DFT results

Within PET-OMat-S (machine-learned potential), HfCoCuAl (Pmm2) is found to have a volume of 14.7 Å³ per atom.
MgAl2HfO6 (R3) was studied in r²SCAN, where its volume equals 9.7 Å³ per atom.
Within SG4, Mg3Hf4Zr2 (P-1) (at 3 GPa) is found to have a volume of 21.5 Å³ per atom.
AgTlSSe (I2_12_12_1) was studied in PBEsol, where its volume equals 26.5 Å³ per atom.
Within OFR2, GePb2Si2C4Sn (P1) is found to have a volume of 16.2 Å³ per atom.
Within PBEsol, Mg2Cd4S3Se3 (P3m1) (-1% biaxial strain in the (0001) plane) is found to have a volume of 25.4 Å³ per atom.
Within HSE06, Zr3O4 (I4/mmm) is found to have a volume of 12.2 Å³ per atom.
Rb2NbMnF6 (Fm-3m) was studied in PBEsol, where its volume equals 15.6 Å³ per atom.
CaPdBi2O6 (R3) was studied in r²SCAN, where its volume equals 14.0 Å³ per atom.
W5Mo4 (I4/mmm) was studied in HISS, where its volume equals 15.6 Å³ per atom.
Within r²SCAN, Cd7S5Se2 (R3m) is found to have a volume of 26.3 Å³ per atom.
Within LDA, ScCu4Cd (F-43m) (+1.2% biaxial strain in the (110) plane) is found to have a volume of 13.6 Å³ per atom.
Within PBEsol, Ba2TlSbO6 (I4/m) is found to have a volume of 14.8 Å³ per atom.
Within r2SCAN+D3(BJ)-ATM, BaCaLaNbO6 (Cm) is found to have a volume of 15.1 Å³ per atom.
Within vdW-DF3-opt1, NiAs-type NbS (-3% biaxial strain in the (10-10) plane) is found to have a volume of 14.9 Å³ per atom. Experimentally, unstrained NbS (P63/mmc) has a volume of 15.42 Å³/atom (diffraction).
Within PET-OMAD-S (machine-learned potential), RhAsS (P213) is found to have a volume of 15.9 Å³ per atom.